Simulation summary

| Crystal | Symmetry | Case | experimental value | Functional | Result |
|---|---|---|---|---|---|
| rhombohedral ScIn₂GaO₆ | R3 | - | - | SevenNet-0 (machine-learned potential) | elastic constant C44 56.71 GPa; highest zone-centre vibration of the computed cell 587.5 cm⁻¹; energy of mixing from ScIn3O6 and ScGa3O6 in the R3 structure 13.51 meV/atom; Poisson's ratio (Hill average) 0.335; longitudinal speed of sound in a polycrystal 6.370 km/s; transverse speed of sound in a polycrystal 3.175 km/s |
| monoclinic Ga₂O₃ | - | (100) surface, 12.1 Å film | electron affinity = 4 eV (single crystal, (100) face, photoemission spectroscopy) | DFT-LDA | electron affinity 5.50 eV |